Within OFR2, Ti2Pt2In in P4/mbm is found to have a volume of 16.8 Å3/atom.

Within r²SCAN, Hg<sub>4</sub>Ag<sub>5</sub> in I4/mmm is found to have a N(E) within ~0.2 eV of E<sub>F</sub> of 0.276 states/eV per atom.

CuAu-ordered InGaP2 in P-4m2 (+2.4% biaxial strain in the (001) plane) was studied in CHGNet 0.3.0 (machine-learned potential), where its E<sub>strained</sub> − E<sub>unstrained</sub> equals 3.422 meV per atom and its average in-plane stress (tensile positive) equals 0.963 GPa.

Within PET-OMat-S (machine-learned potential), Ta<sub>2</sub>W<sub>2</sub>Ru in I4/mmm (remark: without LO-TO splitting) is found to have a highest phonon wavenumber at q = 0 (without LO–TO splitting) of 205 cm-1.

Within optB88-vdW, ReMo3SSe7 in Pm is found to have a N(E) within ~0.4 eV of E<sub>F</sub> of 0.245 states/eV per atom.

HfTa<sub>2</sub>Cu<sub>3</sub>Zn<sub>6</sub> in Cmm2 was studied in GGA-PBEsol, where its lowest ω<sub>opt</sub>(Γ) (< 0 if imaginary) equals 67.66 cm-1.

LaYSc<sub>2</sub>O<sub>6</sub> in P4/mmm was studied in MACE-MPA-0 (machine-learned potential), where its lowest ω<sub>opt</sub>(Γ) (< 0 if imaginary) equals -198.3 cm-1.

Within HSE, VPt<sub>2</sub>SSe<sub>5</sub> in P3m1 (ferromagnetic configuration) (remark: doubtful: the run may have ended in a false, metastable or unconverged electronic or spin state) is found to have a largest single-site spin moment (m<sub>max</sub>) of 1.499 μ_B.

Zr3TiSe8 in P-43m was studied in HSE (remark: doubtful), where its hole conductivity effective mass (directional harmonic mean) equals 0.538 m0.

Within r²SCAN, In<sub>4</sub>Al<sub>2</sub>NSb<sub>5</sub> in Pm is found to have a N(E) within ~0.4 eV of E<sub>F</sub> of 0.142 states/eV per atom.

Al<sub>2</sub>B<sub>6</sub>N<sub>5</sub>P<sub>3</sub> in P3m1 was studied in GGA-PBEsol (remark: doubtful: the gap is so narrow that the bands may be crossed or inverted), where its calculated E<sub>g</sub>^dir equals 0.864 eV.

Within r²SCAN, MgVF<sub>6</sub> in C2/m (+2% (100) biaxial strain) is found to have a cell length a of 17.14 Å, a length of lattice vector b of 5.556 Å, a cell length c of 7.648 Å, a density of 2.884 g cm⁻³, a mean nearest-neighbour distance of 1.827 Å and a distance from fluorine to the closest atom in its first coordination shell of 1.758 Å.

In<sub>3</sub>AlP<sub>3</sub>As in Amm2 was studied in r²SCAN, where its volume equals 24.9 Å3/atom.

K<sub>2</sub>MgIBr<sub>3</sub> in Immm (at p = 1.5 GPa) was studied in HSE, where its calculated E<sub>gap</sub> equals 4.69 eV.

Sc8AsPBi6 in Immm (-0.5% biaxial strain in the (100) plane) was studied in BEEF-vdW, where its calculated E<sub>gap</sub> equals 0.00 eV.

BaNiPdP<sub>4</sub> in I-4m2 was studied in HSEsol, where its N(E) within ~0.2 eV of E<sub>F</sub> equals 0.244 states/eV per atom.

BaSrFe<sub>2</sub>O<sub>6</sub> in P4/mmm (sheared by +4.5% between the [001] and [100] axes) was studied in r²SCAN, where its N(E) within ~0.2 eV of E<sub>F</sub> equals 0.155 states/eV per atom, its largest single-site spin moment (m<sub>max</sub>) equals 3.374 μ_B, its E<sub>strained</sub> − E<sub>unstrained</sub> equals 8.767 meV per atom and its shear stress σ<sub>s</sub> equals 5.316 GPa.

Within SCAN+rVV10, Nb4Al in Fmmm (-0.75% uniaxial strain along [001]) is found to have a N(E) within ~0.2 eV of E<sub>F</sub> of 0.922 states/eV per atom.

Mn<sub>2</sub>IrO<sub>4</sub> in P2/m was studied in MACE-MPA-0 (machine-learned potential), where its volume equals 11.8 Å3/atom.

Within PET-OMat-S (machine-learned potential), LaYAl<sub>2</sub>O<sub>6</sub> in Imm2 (uniaxially strained by +1.6% along [100]) is found to have an E<sub>strained</sub> − E<sub>unstrained</sub> of 2.515 meV per atom and a tension-positive uniaxial stress of 4.648 GPa.

Hf8Ni4As3P in Cm (+1.5% biaxial strain in the (001) plane) was studied in HSE, where its N(E) within ~0.4 eV of E<sub>F</sub> equals 0.467 states/eV per atom.

Within WC, alpha-cristobalite GeO<sub>2</sub> in P4<sub>1</sub>2<sub>1</sub>2 is found to have a volume of 15.0 Å3/atom. In the lab, GeO2 (P42/mnm) shows a volume of 9.22 Å³/atom (diffraction).

VW<sub>2</sub>Si<sub>6</sub> in Immm was studied in PET-OMAD-S (machine-learned potential), where its volume equals 13.1 Å3/atom.

Au<sub>2</sub>CdSiTe<sub>4</sub> in I-42m was studied in HSE, where its calculated E<sub>g</sub>^dir equals 0.367 eV and its hole conductivity effective mass (directional harmonic mean) equals 0.098 m0.